Computed values

Formula; Symmetry; System; expt.; Method; Remark; Ionization potential [eV]
GeBiGaTe4; C2/m, monoclinic; atomically thin sheet, thickness of 2 layers; -; HSE06 hybrid DFT; -; 5.03
HgZnSeTe; Pmn21, orthorhombic; (100) surface, 6.4 Å thick; -; TM; -; 5.31
nickel dioxide; P63mc, hexagonal; atomically thin sheet, thickness of 4 layers; -; HSEsol; -; 9.64
HBiSe2O6; -; atomically thin sheet; -; optB86b-vdW; doubtful; 6.34
K2PbSSe; P21/m, monoclinic; (010) surface, 10.8 Å thick; -; MVS; -; 4.23
In5NP3As; R3m; (11-20) surface, 6.1 Å film; -; DFT (PBEsol); -; 5.07
antimony selenide; P21/m, monoclinic; (010) surface, 6.0 Å thick; Sb2Se3 (orthorhombic, Pbnm setting, Pnma): ionisation energy = 5.13 eV ((100) face, XPS valence band edge and secondary electron cut-off); HISS; -; 6.42
ordered GaAs0.8Sb0.2; I-4m2, tetragonal; (100) surface, 4.1 Å thick; -; r2SCAN meta-GGA; -; 5.02